Q: What does DFT (PBE) give for monoclinic Fe$_{7}$Co$_{6}$Ni in P2/m?
A: The lattice parameter a is 6.342 Å, the cell length b is 2.869 Å, the unit-cell parameter c is 8.965 Å, the crystallographic density D$_{x}$ is 8.261 g/cm3, the mean nearest-neighbour (NN) spacing is 2.459 Å and the β (conventional cell) is 98.17 degrees.

Q: What does DFT (r2SCAN) give for rhombohedral ordered Hf$_{0.5}$Zr$_{0.5}$O$_{2}$ in R$\bar{3}$m (at p = 6 GPa)?
A: The lattice parameter a is 3.554 Å, the unit-cell parameter c is 17.41 Å, the crystallographic density D$_{x}$ is 8.726 g/cm3 and the mean nearest-neighbour (NN) spacing is 2.168 Å.

Q: What does DFT (r2SCAN) give for a free-standing 2D crystal of Ge$_{2}$BiSb$_{3}$Te$_{8}$?
A: The lattice parameter a is 4.260 Å, the cell length b is 7.386 Å, the mean nearest-neighbour (NN) spacing is 2.954 Å, the thickness between the outermost atoms is 11.26 Å, the smallest first-neighbour distance of bismuth is 3.085 Å and the longest center-to-vertex distance in the Bi coordination polyhedron is 3.200 Å.

Q: What does DFT (PBE) give for Bi5SbAs6 in Cm?
A: The lattice parameter a is 8.109 Å, the cell length b is 12.56 Å, the unit-cell parameter c is 7.270 Å, the crystallographic density D$_{x}$ is 7.692 g/cm3, the mean nearest-neighbour (NN) spacing is 2.710 Å and the β (conventional cell) is 109.6 degrees.

Task: estimate the DFT (PBEsol) result for CdZnS2 in P3m1.
Answer: lattice parameter a 3.937 Å, unit-cell parameter c 6.532 Å, crystallographic density D$_{x}$ 4.581 g/cm3, mean nearest-neighbour (NN) spacing 2.373 Å, smallest first-neighbour distance of cadmium 2.485 Å and longest center-to-vertex distance in the Cd coordination polyhedron 2.514 Å

Q: What does DFT (PBEsol) give for orthorhombic SrHfO$_{3}$ in Pnma?
A: The lattice parameter a is 5.766 Å, the cell length b is 8.114 Å, the unit-cell parameter c is 5.735 Å, the crystallographic density D$_{x}$ is 7.775 g/cm3, the mean nearest-neighbour (NN) spacing is 2.159 Å and the shortest interatomic distance involving Hf is 2.070 Å.
Experiment gives SrHfO3 (Pnma) a = 4.069 Å (perovskite, pseudocubic cell, on the paper's own axes) and a density of 7.6 g/cm³ (orthorhombic perovskite).

Task: estimate the DFT (r2SCAN) result for orthorhombic ordered Sn$_{0.125}$Si$_{0.875}$ in Amm2.
Answer: lattice parameter a 3.943 Å, cell length b 7.896 Å, unit-cell parameter c 11.17 Å, crystallographic density D$_{x}$ 3.011 g/cm3, mean nearest-neighbour (NN) spacing 2.381 Å and smallest first-neighbour distance of tin 2.507 Å

Task: estimate the DFT (PBE) result for tetragonal Li$_{4}$BaN$_{2}$ in I4$_{1}$/amd.
Answer: lattice parameter a 3.867 Å, unit-cell parameter c 28.37 Å, crystallographic density D$_{x}$ 3.023 g/cm3 and mean nearest-neighbour (NN) spacing 2.111 Å

Q: What does PBE+U give for monoclinic Gd$_{3}$Fe$_{2}$Pt$_{5}$Sb$_{4}$ in C2/m?
A: The lattice parameter a is 16.36 Å, the cell length b is 4.237 Å, the unit-cell parameter c is 10.70 Å and the β (conventional cell) is 129.9 degrees.

Task: estimate the DFT (PBE) result for trigonal ordered ZnS$_{0.75}$Se$_{0.25}$ in P3m1 (biaxial ε$_{∥}$ = -2%, (0001) plane).
Answer: lattice parameter a 3.822 Å, unit-cell parameter c 25.83 Å, crystallographic density D$_{x}$ 4.437 g/cm3, mean nearest-neighbour (NN) spacing 2.356 Å, smallest first-neighbour distance of sulfur 2.343 Å and longest center-to-vertex distance in the S coordination polyhedron 2.359 Å

Q: What does DFT (PBEsol) give for SnGeSb4Se8 in Cm?
A: The lattice parameter a is 12.76 Å, the cell length b is 5.672 Å, the unit-cell parameter c is 11.46 Å, the crystallographic density D$_{x}$ is 5.785 g/cm3, the mean nearest-neighbour (NN) spacing is 2.680 Å and the β (conventional cell) is 114.9 degrees.

Task: estimate the DFT (PBE) result for Ga2AlPAs2 in P3m1 (+1% biaxial strain in the (0001) plane).
Answer: lattice parameter a 4.045 Å, unit-cell parameter c 9.758 Å, crystallographic density D$_{x}$ 4.171 g/cm3, mean nearest-neighbour (NN) spacing 2.443 Å, smallest first-neighbour distance of gallium 2.451 Å and longest center-to-vertex distance in the Ga coordination polyhedron 2.487 Å

Task: estimate the DFT (PBE) result for tetragonal ScFe$_{4}$Al$_{8}$ in I4/mmm.
Answer: lattice parameter a 8.600 Å and unit-cell parameter c 5.000 Å
In the lab, it shows a = 8.602, c = 4.998 Å.

Task: estimate the DFT (PBE) result for orthorhombic LaMnSi$_{2}$ in Cmcm.
Answer: lattice parameter a 4.159 Å, cell length b 17.73 Å, unit-cell parameter c 4.026 Å, crystallographic density D$_{x}$ 5.594 g/cm3, mean nearest-neighbour (NN) spacing 2.565 Å and smallest first-neighbour distance of manganese 2.372 Å
Experiment gives it a = 4.191, b = 17.68, c = 4.073 Å (293 K, diffraction, on the paper's own axes).

Q: What does DFT (PBEsol) give for orthorhombic ordered Ge$_{0.125}$Si$_{0.875}$ in Amm2 (at p = 4.5 GPa)?
A: The lattice parameter a is 3.806 Å, the cell length b is 7.609 Å, the unit-cell parameter c is 10.75 Å, the crystallographic density D$_{x}$ is 2.872 g/cm3, the mean nearest-neighbour (NN) spacing is 2.322 Å and the smallest first-neighbour distance of silicon is 2.314 Å.

Q: What does DFT (PBEsol) give for rhombohedral CoPt$_{2}$Ni in R$\bar{3}$m?
A: The lattice parameter a is 2.670 Å, the unit-cell parameter c is 25.32 Å, the crystallographic density D$_{x}$ is 16.19 g/cm3 and the mean nearest-neighbour (NN) spacing is 2.609 Å.

Q: What does DFT (PBEsol) give for Ba₂RuSnO₆ in P4/mmm, tetragonal?
A: The lattice parameter a is 4.012 Å, the unit-cell parameter c is 8.235 Å, the crystallographic density D$_{x}$ is 7.398 g/cm3 and the mean nearest-neighbour (NN) spacing is 2.174 Å.

Task: estimate the DFT (PBEsol) result for Sc2Te3 in C2/c (+1% biaxial strain in the (001) plane) (remark: doubtful).
Answer: lattice parameter a 9.830 Å

Task: estimate the DFT (PBE) result for hexagonal HfSi in P6$_{3}$/mmc (at p = 4.5 GPa).
Answer: lattice parameter a 3.675 Å, unit-cell parameter c 6.631 Å, crystallographic density D$_{x}$ 8.844 g/cm3, mean nearest-neighbour (NN) spacing 2.693 Å, smallest first-neighbour distance of hafnium 2.693 Å and longest center-to-vertex distance in the Hf coordination polyhedron 2.693 Å
When HfSi (FeB type, Pnma) at ambient pressure is measured, the density is 10.27 g/cm³.

Task: estimate the DFT (PBE) result for tetragonal SmNiB$_{4}$ in I4/mmm.
Answer: lattice parameter a 7.615 Å and unit-cell parameter c 8.586 Å
When it is measured, a = 7.627, c = 8.601 Å (298 K).

Q: What does DFT (PBE) give for TaNbN2 in Pmm2?
A: The lattice parameter a is 2.891 Å, the cell length b is 2.957 Å, the unit-cell parameter c is 5.119 Å, the crystallographic density D$_{x}$ is 11.45 g/cm3 and the mean nearest-neighbour (NN) spacing is 2.228 Å.

Task: estimate the DFT (r2SCAN) result for Mo5Ag2 in Fmmm (-2.25% biaxial strain in the (001) plane).
Answer: lattice parameter a 3.111 Å, cell length b 4.232 Å, unit-cell parameter c 33.26 Å, crystallographic density D$_{x}$ 10.55 g/cm3, mean nearest-neighbour (NN) spacing 2.626 Å and smallest first-neighbour distance of silver 2.626 Å

Q: What does DFT (PBEsol) give for monoclinic HfWN$_{2}$ in C2/m?
A: The lattice parameter a is 12.60 Å, the cell length b is 2.956 Å, the unit-cell parameter c is 7.686 Å, the crystallographic density D$_{x}$ is 15.07 g/cm3, the mean nearest-neighbour (NN) spacing is 2.199 Å and the β (conventional cell) is 115.7 degrees.

Task: estimate the DFT (PBEsol) result for monoclinic ordered NiSi$_{0.125}$Ge$_{0.875}$ in Pm.
Answer: lattice parameter a 5.319 Å, cell length b 3.415 Å, unit-cell parameter c 11.42 Å, crystallographic density D$_{x}$ 8.052 g/cm3, mean nearest-neighbour (NN) spacing 2.318 Å and β (conventional cell) 90.04 degrees